## LaCrS3 (Pnma)
r2SCAN results
calculated E_gap: 0.81 eV

## SrCa2Al2Ge2 (Immm)
r2SCAN results
calculated E_gap: 0.00 eV

## orthorhombic KBa2AlTe4 (Pnma)
HSE06 results
calculated E_gap: 2.83 eV

## BPH4 (P31)
HSE06 results
calculated E_gap: 6.49 eV

## triclinic Li2MgHfNb2W3O18 (P1)
r2SCAN results
calculated E_gap: 3.48 eV

## tetragonal CdZnSb3As (P4_1)
HSE06 results
calculated E_gap: 0.98 eV

## monoclinic NiPd2P4S2 (P2_1/c)
HSE06 results
calculated E_gap: 1.89 eV

## ZnAu2O4 (I41/amd)
r2SCAN results
calculated E_gap: 1.14 eV

## GeIrS (P21/c)
r²SCAN+rVV10 results
calculated E_gap: 0.38 eV

## LiAl3GeSb2 (Imm2), start: r²SCAN
GW (G0W0 from r²SCAN) results
calculated E_gap: 1.33 eV

## monoclinic CsGaSe2 (C2/c)
HSE06 results
calculated E_gap: 3.47 eV

## tetragonal GdYH2O2 (P4/nmm)
HSE06 results
calculated E_gap: 3.25 eV

## K2LiCoH6 (Pnnm)
HSE06 results
calculated E_gap: 4.73 eV

## triclinic KN3H (P1)
HSEsol results
calculated E_gap: 4.13 eV

## tetragonal Pt2TeSe (P4_22_12)
HSE06 results
calculated E_gap: 0.87 eV

## tetragonal Zn2BeS3 (P-4m2)
HSE06 results
calculated E_gap: 3.78 eV

## orthorhombic Cs2MgCdAu2Te4 (C222)
r²SCANh results
calculated E_gap: 2.97 eV

## Mg3GeTe (P3m1)
HSE06 results
calculated E_gap: 0.89 eV

## hexagonal NbOF (P6_3mc)
HSE06 results
calculated E_gap: 1.91 eV

## LaBeSbO5 (C2/c)
r2SCAN results
calculated E_gap: 3.96 eV

## NaHg2InTe4 (I-4)
HSE06 results
calculated E_gap: 0.88 eV

## tetragonal Be2PdS3 (P4_2/mmc)
HSE06 results
calculated E_gap: 2.50 eV

## chalcopyrite ZnGeAs2 (I-42d)
DD-RSH-CAM with spin-orbit coupling results
calculated E_gap: 1.08 eV
experiment: band gap = 1.15 eV (chalcopyrite, 300 K)

## monoclinic Mg3TeSe2 (Cc)
G0W0 with spin-orbit coupling results
calculated E_gap: 3.99 eV

## trigonal Sn2GeTe3 (P3m1)
HSE06 results
calculated E_gap: 0.57 eV

## GaSO3Cl2F (Cm)
HSE06 results
calculated E_gap: 5.90 eV

## Ta2V4O9 (P321)
r²SCAN+U results
calculated E_gap: 1.41 eV

## ScPtAl (Cmcm)
BEEF-vdW results
calculated E_gap: 0.00 eV

## hexagonal tungsten diselenide (WSe2) (P-6m2)
HSE06+D3 results
calculated E_gap: 1.70 eV
experiment: WSe2 (P-6m2): optical gap = 1.74 eV (film, 1 layer, 0 K, photoluminescence of the neutral exciton)

## tetragonal ZrNbRu4InSn (P4/mmm)
HSE06 results
calculated E_gap: 0.20 eV

## Hf(CN2)2 (Pn-3m)
HSE06 results
calculated E_gap: 4.10 eV

## ScTeSe (P-1)
HSE06 results
calculated E_gap: 0.70 eV